First-principles data

formula & space group & case & experiment & functional & remark & result \\
\hline
Ba$_{3}$ZnTa$_{2}$O$_{9}$ & P-3m1, No. 164 & - & highest zone-centre phonon = 806 cm⁻¹ (polycrystal, Raman) & r2SCANh & without LO-TO splitting & top zone-centre optical mode 826 cm-1 \\
Rb2PtC2 & P-3m1 & - & - & Boltzmann equation in r2SCAN & - & coherence fraction κ$_{C}$/(κ$_{P}$ + κ$_{C}$) at 300 K from r2SCAN BTE calculations 1.86 %; anisotropy factor κ$_{lat}$(max)/κ$_{lat}$(min) at T = 300 K from the BTE with the r2SCAN meta-GGA 11.49; minimum over directions of the lattice thermal conductivity κ$_{l}$ at 300 K from r2SCAN Boltzmann transport 1.44 W m⁻¹ K⁻¹; average relative linewidth ⟨Γ/ω⟩ at 300 K from the r2SCAN phonon Boltzmann equation 2.38 %; directionally averaged lattice thermal conductivity κ$_{L}$ at 300 K from the r2SCAN phonon BTE 6.48 W m⁻¹ K⁻¹; r²SCAN κ$_{l}$,avg at T = 300 K and grain size d = 20 nm 3.65 W m⁻¹ K⁻¹ \\
Li$_{2}$CdO$_{2}$ & P-3m1, No. 164 & (10-13) surface plane & - & DFT-r2SCAN & - & surface formation energy 0.8 J/m^2 \\
SbTe$_{5}$ & P2/m, No. 10 & - & - & r2SCAN+rVV10 & - & compression modulus 44 GPa \\
Ba$_{3}$SbBO$_{3}$ & P6$_{3}$/mmc, No. 194 & - & - & DFT-r2SCAN & - & total magnetic moment per atom 0.0 μB/atom \\
thortveitite-type Ca$_{2}$As$_{2}$O$_{7}$ & C2/m, No. 12 & (110) surface plane & - & DFT-r2SCAN & - & IP 7.0 eV \\
AgMg$_{2}$GaS$_{4}$ & Pmn2$_{1}$, No. 31 & - & - & DFT-r2SCAN & - & ΔE$_{f}$ -1.1 eV per atom \\
CdZn4Se5 & I-4 & temperature: 900, bands: hse06, carriers: electrons, doping: 19 & - & perturbation theory (r2SCAN) & - & ε$_{∞}$ used in AMSET 6.4 \\
stannite CuZn$_{2}$InSe$_{4}$ & - & temperature: 300, mass of: In, mass: 65.4 & - & Boltzmann equation in the hybrid HSE06, with In's mass set to 65.4 & - & average κ$_{L}$ at 300 K (HSE06 BTE, one element's mass modified) 8.03 W m⁻¹ K⁻¹; phonon thermal conductivity κ$_{ph}$ in the best heat-conducting direction at 300 K from HSE06 Boltzmann transport, with the mass of one atomic species altered 8.25 W m⁻¹ K⁻¹; lattice thermal conductivity along the least conductive direction at 300 K (BTE, HSE06, atomic mass of one element changed) 7.92 W m⁻¹ K⁻¹; phonon thermal conductivity anisotropy (highest/lowest direction) at 300 K from the Boltzmann equation in HSE06, with mass substitution on one element 1.04; HSE06-BTE mean phonon thermal conductivity κ$_{ph}$ at 300 K with no isotope disorder and the mass of one element substituted 8.14 W m⁻¹ K⁻¹; mean relative phonon linewidth at 300 K (BTE, HSE06, one element's mass changed) 1.53 % \\
Heusler Ni$_{2}$TaAl & - & - & - & r2SCAN, with independent particles & - & extinction coefficient k of the film at 365 nm 2.55; n$_{film}$(365 nm) 3.99 \\
ordered Mg$_{0.5}$Zn$_{0.5}$Se & Pmn2$_{1}$, No. 31 & - & - & DFT-HSE06 & - & calculated VBM–CBM gap 2.9 eV \\
Y$_{3}$MgC & Pm-3m, No. 221 & - & - & DFT-r2SCAN & - & ρ 4.05 g cm⁻³; energy relative to competing phases -2 meV/atom; cohesive energy of the solid 4.64 eV per atom; Fermi-level density of states 0.41 per eV per atom \\
Hf2InC MAX phase & P63/mmc & - & - & DFT-r2SCAN & - & transport spin polarization (negative if minority spins dominate) 0.00 %; minimum directional plasma frequency 2.07 eV; maximum plasma frequency over all directions 4.94 eV; ρλ product 20.3 10⁻¹⁶ Ω m²; product of bulk resistivity and mean free path along the most favourable axis 15.1 10⁻¹⁶ Ω m²; ρλ along the worst axis 67.7 10⁻¹⁶ Ω m² \\
Rb3Se5 & P1 & - & - & Meep, on r2SCAN with the gap of HSE06 & - & flat-lens zone efficiency at λ = 365 nm 15.6 % \\
Y$_{2}$Zr$_{2}$N$_{3}$ & C2/m, No. 12 & (101) surface plane & - & DFT-r2SCAN & - & work function 2.3 eV \\
CdZnSb2 & P212121 & - & - & DFT-r2SCAN & - & ΔE$_{f}$ -0.1 eV per atom \\